Calculated properties

1. tetragonal Cs₂TeO₂F₄ (I4/mmm): DFT-HSE06 theoretical band gap 5.29 eV
2. MnHf14ZrO32 (P1): DFT-HSE06 theoretical band gap 3.17 eV
3. trigonal Sn₂Sb₂Te₄S (P-3m1): DFT-HSE06 theoretical band gap 0.00 eV
4. orthorhombic strontium digermanide (SrGe₂) (Pnma): DFT-r2SCAN theoretical band gap 0.62 eV
5. trigonal WPt₈Ba₈Te₇O₄₈ (P312): r2SCANh theoretical band gap 3.32 eV
6. tetragonal Sc₄S₅ (I4/m): DFT-r2SCAN theoretical band gap 0.00 eV
7. orthorhombic PtZr₃C (Cmcm): DFT-r2SCAN theoretical band gap 0.00 eV
8. monoclinic Ti₂ZrO₆ (C2/m): DFT-HSE06 theoretical band gap 4.61 eV
9. rhombohedral CuGePS (R3m): DFT-HSE06 theoretical band gap 0.63 eV
10. KCuHfS3 (Cmcm): DFT-HSE06 theoretical band gap 1.62 eV [expt.: optical gap = 1.7 eV (roughly, at an unstated temperature, by diffuse reflectance, on a powder)]
11. orthorhombic TaCuRb₂Te₄ (Fddd): r2SCAN+rVV10 theoretical band gap 1.11 eV
12. monoclinic MgLaSrSbO₆ (P2₁): DFT-r2SCAN theoretical band gap 4.45 eV
13. orthorhombic SRO327 (Sr₃Ru₂O₇) (Cmc2₁): DFT-r2SCAN theoretical band gap 0.00 eV
14. cubic platinum digermanide (PtGe₂) (Fm-3m): DFT-r2SCAN theoretical band gap 0.00 eV [expt.: PtGe2 (Pnnm): band gap = 0 eV (metallic, no gap)]
15. Al5Sb3Te3 (Cm): DFT-HSE06 theoretical band gap 1.24 eV
16. Y4BiS2 (Cmcm): HSE06 with spin-orbit coupling theoretical band gap 0.00 eV
17. hexagonal potassium calcium fluorocarbonate (KCa(CO₃)F) (P-6m2): DFT-HSE06 theoretical band gap 6.22 eV
18. monoclinic TiCu₂Se₃ (C2/m): HSE06 with spin-orbit coupling theoretical band gap 0.75 eV
19. trigonal BeRu₄₈Ta₁₆ (P3m1), nonmagnetic calculation: DFT-r2SCAN theoretical band gap 0.00 eV
20. C2SO4F4 (P21/c): r2SCAN+rVV10 theoretical band gap 7.05 eV
21. trigonal GeAs₄Se₇ (P-3m1): vdW-DF-cx theoretical band gap 0.21 eV
22. rhombohedral barium fluorogermanate (BaGeF₆) (R-3m): DFT-r2SCAN theoretical band gap 7.07 eV
23. monoclinic Ga₁₆CdMg₇Te₁₆Se₁₆ (C2): HSEsol theoretical band gap 2.28 eV
24. monoclinic GaInAg₂Te₂Se₂ (C2): DFT-HSE06 theoretical band gap 1.15 eV
25. trigonal Al₃₅PdN₃₆ (P3m1): DFT-HSE06 theoretical band gap 2.01 eV
26. orthorhombic TaZn₂N₃ (Cmc2₁), nonmagnetic calculation: DFT-HSE06 theoretical band gap 0.09 eV [expt.: TaZn2N3 (alloy, P63mc): band gap = 2.4 eV (film, UV-Vis absorption)]
27. orthorhombic HgLi₂SiSe₄ (Pmn2₁): DFT-HSE06 theoretical band gap 2.40 eV
28. spinel MgY₂S₄: DFT-HSE06 theoretical band gap 2.79 eV [expt.: MgY2S4 (monoclinic): band gap = 2.38 eV]
29. thortveitite-type indium digermanate (C2/m): PBE0 theoretical band gap 4.62 eV [expt.: band gap = 4.43 eV]
30. monoclinic Ta₃FeLu₁₂O₂₈ (C2): DFT-HSE06 theoretical band gap 1.99 eV
31. monoclinic IrScO₄ (P2₁/c): DFT-HSE06 theoretical band gap 1.20 eV
32. triclinic CuRbTe₃ (P-1): DFT-HSE06 theoretical band gap 0.74 eV